{"compound": "ilmenite-type MgGeO3", "space_group": "R-3", "method": "HSE", "computed bandgap [eV]": 6.00, "measured": "MgGeO3 (Pbca): optical gap 5.68 eV (polycrystal, 295 K, diffuse reflectance)"}
{"compound": "Sm3Mg4Ga4", "space_group": "Immm, No. 71", "method": "r2SCAN, quasi-harmonic to first order", "direction-averaged linear expansion coefficient α_L(300 K) computed with the r2SCAN functional [ppm/K]": 14.45, "r²SCAN mean coefficient of linear thermal expansion (CLTE) between 300 and 1000 K [ppm/K]": 15.1, "thermodynamic Gruneisen parameter γ_th at T = 300 K from the r2SCAN meta-GGA": 1.47, "isochoric temperature derivative of pressure at 300 K from r2SCAN [MPa/K]": 2.58}
{"compound": "Mg2Ru3O8", "space_group": "C2/m, No. 12", "method": "r²SCAN", "E_compound − E_competing phases [meV per atom]": 103}
{"compound": "AgMgInS3", "space_group": "Cm, No. 8", "system": "temperature: 300, grain: 20, mass of: S, mass: 79.0", "method": "Boltzmann equation in r2SCAN+rVV10, with S's mass set to 79", "average lattice thermal conductivity at 300 K (BTE, r2SCAN) with the atomic mass of one element changed [W/(m·K)]": 1.50, "maximum directional κ_L at 300 K from the r2SCAN phonon Boltzmann transport equation with one element's mass modified [W/(m·K)]": 1.96, "lowest directional κ_L at 300 K (r2SCAN, phonon BTE, mass of one element altered) [W/(m·K)]": 1.14, "r2SCAN-BTE phonon thermal conductivity anisotropy factor (highest/lowest direction) at 300 K after changing the atomic mass of one element": 1.73, "mean phonon thermal conductivity of the isotopically pure crystal at 300 K from the Boltzmann transport equation in r2SCAN, with the mass of one element altered [W/(m·K)]": 1.51, "average frequency-normalised phonon broadening at 300 K from Boltzmann transport in r2SCAN with a modified mass for one element [%]": 3.99}
{"compound": "Al2SiTe", "space_group": "Pna2_1, No. 33", "method": "r²SCAN", "formation energy from the elements [eV atom⁻¹]": -0.19}
{"compound": "Mg2Al2Se5", "space_group": "P-3m1", "method": "PBEsol, with HSE06's band energies", "ρ_acoustic/ρ_total for holes, to the nearest 5% [%]": 0.00, "momentum scattering time of holes [fs]": 13, "hole mobility μ_h along the tetragonal, trigonal or hexagonal c axis [cm² V⁻¹ s⁻¹]": 0.0, "full-matrix-element hole mobility along the axis where it is largest [cm² V⁻¹ s⁻¹]": 35, "magnitude of the Seebeck coefficient at a hole concentration of 10¹⁸ cm⁻³ in that model [μV/K]": 430, "hole density-of-states effective mass (HSE06 bands) [m0]": 1.21}
{"compound": "Gd2O2Te", "space_group": "I4/mmm, No. 139", "method": "r²SCAN", "modulus of elasticity in shear [GPa]": 41, "E [GPa]": 106}
{"compound": "Ca4PdO6", "space_group": "R-3c, No. 167", "method": "r2SCAN+rVV10", "theoretical density [g/cm³]": 4.38, "E_compound − E_competing phases [meV per atom]": -11, "cohesive energy [eV atom⁻¹]": 5.37}
{"compound": "Sc3Mg4Al", "space_group": "Immm", "method": "r²SCAN", "computed bandgap [eV]": 0.00}
{"compound": "Na2PbO3", "space_group": "C2/c, No. 15", "method": "HSE", "net magnetic moment μ [μB/atom]": 0.00}
{"compound": "Nb3W", "space_group": "Fm-3m, No. 225", "method": "r²SCAN", "modulus of elasticity in shear [GPa]": 37, "E [GPa]": 105}
{"compound": "wolframite-type ScTaO4", "space_group": "P2/c, No. 13", "method": "G0W0 with spin-orbit coupling", "computed bandgap [eV]": 6.35}
{"compound": "GaP", "method": "phonons at Γ and the response to a field (r2SCAN)", "DC dielectric constant specified in the AMSET settings": 11.4, "effective PO phonon energy ħω_PO [meV]": 49}
{"compound": "Zr2Cu", "space_group": "I4/mmm", "system": "(001) surface", "method": "r²SCAN", "surface energy per unit area [J/m^2]": 2.30}
{"compound": "(102) MgTiIn2 surface", "space_group": "P4/mmm, No. 123", "method": "r2SCAN+rVV10", "work function [eV]": 4.04}
{"compound": "Gd3MgO", "space_group": "Pm-3m, No. 221", "method": "r²SCAN", "r²SCAN fraction of the positive part of CTE(300 K) compensated by modes with γ_i < 0 [%]": 2, "α_V/3 at 300 K (r2SCAN, full QHA) [ppm/K]": 13.9}
{"compound": "RbNb2PSe10", "space_group": "Pc", "method": "HSEsol", "cell volume per atom [A^3/atom]": 27.2, "measured": "volume 26.83 Å³/atom (293 K, diffraction)"}
{"compound": "Y6UO12", "space_group": "R-3, No. 148", "method": "r²SCAN", "theoretical density [g/cm³]": 5.98, "E_compound − E_competing phases [meV per atom]": -24, "cohesive energy [eV atom⁻¹]": 7.22}
{"compound": "CuMgInTe3", "space_group": "I-42d", "system": "temperature: 300", "method": "HSE", "HSE06 lattice thermal conductivity κ_lat in the c direction at 300 K from the phonon Boltzmann equation [W/(m·K)]": 4.56, "κ_L enhancement of the isotopically pure crystal over natural abundance at 300 K in HSE06 [%]": 1.54}
{"compound": "Cd4Ta2O9", "space_group": "P-3c1", "system": "(10-14) surface", "method": "r²SCAN", "surface energy per unit area [J/m^2]": 0.99}
{"compound": "Hf2Cd", "space_group": "I4/mmm", "method": "the bands' velocities (r2SCAN, with PBEsol's spin-orbit correction)", "unscreened plasma frequency (r2SCAN, spin-orbit corrected where applicable) [eV]": 3.59}
{"compound": "Sr2Au3Bi", "space_group": "Fmmm, No. 69", "method": "r²SCAN", "net magnetic moment μ [μB/atom]": 0.00}
{"compound": "Ruddlesden-Popper Ca4Ti3O10", "method": "HSE", "computed smallest direct gap [eV]": 4.10, "theoretical density [g/cm³]": 3.90, "E_compound − E_competing phases [meV per atom]": 17}
{"compound": "Y3PtO", "space_group": "Cmcm, No. 63", "method": "r²SCAN", "net magnetic moment μ [μB/atom]": 0.00}
{"compound": "(310) MgZn2Se3 surface", "space_group": "Cmc2_1, No. 36", "method": "r2SCAN+rVV10", "surface energy per unit area [J/m^2]": 0.52}
{"compound": "(01-12) CoSnF6 surface", "space_group": "R-3, No. 148", "method": "r²SCAN", "surface energy per unit area [J/m^2]": 0.44}
{"compound": "Sr2Ca(PO4)2", "space_group": "R-3m, No. 166", "method": "a calculation of effective masses (r2SCAN on HSE06's structure, without spin-orbit coupling)", "energy separation between the highest and second-highest valence bands at the VBM k-point [eV]": 0.00}
{"compound": "LaMgSnH", "space_group": "P4/nmm, No. 129", "method": "r²SCAN", "modulus of elasticity in shear [GPa]": 43, "E [GPa]": 104}
{"compound": "Na2Gd2Ti3O10", "space_group": "I4/mmm", "method": "r²SCAN", "net magnetic moment μ [μB/atom]": 0.00}
{"compound": "Nd2Cu2Cd", "space_group": "Cmmm", "method": "r²SCAN", "intermediate principal plasma energy normalized to the largest": 0.91, "α_sol (flat surface) [%]": 37, "visible light transmittance of a film 10 nm thick [%]": 37, "Q_LSP (−ε′/ε″) at 633 nm": 0.52, "reflectivity at 633 nm [%]": 60, "633 nm reflectivity contrast between light polarizations [points]": 4}
{"compound": "beta-SrCN2", "space_group": "R-3m, No. 166", "method": "r²SCAN", "formation energy from the elements [eV atom⁻¹]": -0.98, "measured": "SrCN2 (phase not stated): formation enthalpy -72.5 kcal/mol (298 K)"}
{"compound": "VCo", "space_group": "Pm-3m, No. 221", "system": "u: 0.0, j: 0.0, double counting: fixed, kelvin: 600, wavelength: 248", "method": "r2SCAN+DMFT at 600 K with U = 0 eV, J = 0 eV and a fixed double counting", "paramagnetic gap from the DMFT optics calculation [eV]": 0.0, "R(248 nm) from DMFT [%]": 68, "DMFT absorption coefficient at 248 nm [per μm]": 163.5, "conductivity spectral weight from 0 to 0.5 eV in DMFT, normalised to its band-theory value [%]": 100, "fraction of incident solar energy absorbed by the flat metal surface in DMFT [%]": 37, "DMFT-calculated visible light transmission (VLT) through a 10 nm metal layer [%]": 12}